Computed values

We ran HSE06 on nitratine (NaNO3) (R-3c) and found that its V/N is 13 Å^3/atom. In the lab, it shows a volume of 12.48 Å³/atom (293 K, diffraction).
We ran PBEsol on Au<sub>3</sub>Ag<sub>2</sub> (C2/m) (-1.2% biaxial strain in the (001) plane) (remark: without LO-TO splitting) and found that its highest Γ-point phonon frequency is 166 cm-1.
When NaPdPS<sub>4</sub> (I4/mcm) is calculated with MACE-MPA-0 (machine-learned potential), the E<sub>form</sub> is -0.6 eV atom⁻¹.
We ran rev-vdW-DF2 on NbSe<sub>2</sub> (P6<sub>3</sub>/mmc) and found that its V/N is 24 Å^3/atom. Experiment gives NbSe2 (P63/mmc) a volume of 21.44 Å³/atom (diffraction).
When Na2InLaIBr5 (P1) is calculated with r²SCAN, the lowest zone-centre optic mode frequency (negative when imaginary) is 34.75 cm-1, the one-third of the trace of the high-frequency dielectric tensor is 3.473 and the long-wavelength index of refraction (isotropic average) is 1.864.
We ran WC on KRb2TlCl6 (R-3) and found that its V/N is 32 Å^3/atom.
When Li2ZnGeTe4 (I-42m) is calculated with r²SCAN (remark: without LO-TO splitting), the highest Γ-point phonon frequency is 342 cm-1.
When SrAuZn (Imma) (on the lattice of SrRhZn) is calculated with r²SCAN, the density of states N(E) averaged over approximately E<sub>F</sub> ± 0.2 eV is 0.525 states/eV per atom, the orientationally averaged unscreened plasma frequency is 5.788 eV and the ⟨ρλ⟩ (orientational average) is 10.50 10⁻¹⁶ Ω m².
We ran HSE06 on ordered Mg<sub>0.75</sub>Zn<sub>0.25</sub>Se<sub>0.5</sub>Te<sub>0.5</sub> (R3m) (on the lattice of Cd3ZnSe2Te2) and found that its calculated electronic band gap is 2.1 eV.
When RuRh (P4/nmm) is calculated with revTPSS, the density of states N(E) averaged over approximately E<sub>F</sub> ± 0.2 eV is 1.042 states/eV per atom and the ⟨v<sub>F</sub>⟩ is 5.529 10⁵ m/s.
When CsRbS (P4<sub>2</sub>/mmc) is calculated with PBEsol, the V/N is 41 Å^3/atom.
We ran PBEsol on ordered BeZn<sub>0.5</sub>Hg<sub>0.5</sub>Se<sub>2</sub> (I-4) and found that its lowest zone-centre optic mode frequency (negative when imaginary) is 54.21 cm-1, its one-third of the trace of the high-frequency dielectric tensor is 7.815, its long-wavelength index of refraction (isotropic average) is 2.796 and its birefringence (n<sub>e</sub> − n<sub>o</sub>) is -0.134.
We ran r²SCAN on NaGaSTe (Cc) and found that its E<sub>form</sub> is -0.9 eV atom⁻¹.
We ran HSE06 on Mo2CSi (Imm2) and found that its E<sub>form</sub> is 0.1 eV atom⁻¹.
We ran PBEsol on ordered Cs<sub>0.25</sub>K<sub>0.25</sub>Rb<sub>0.5</sub>MgP (I4mm) (+1% biaxial strain in the (100) plane) (remark: without LO-TO splitting) and found that its highest Γ-point phonon frequency is 330 cm-1.
When stibnite Sb<sub>2</sub>S<sub>3</sub> is calculated with r²SCAN+D3(BJ) (remark: without LO-TO splitting), the highest Γ-point phonon frequency is 345 cm-1.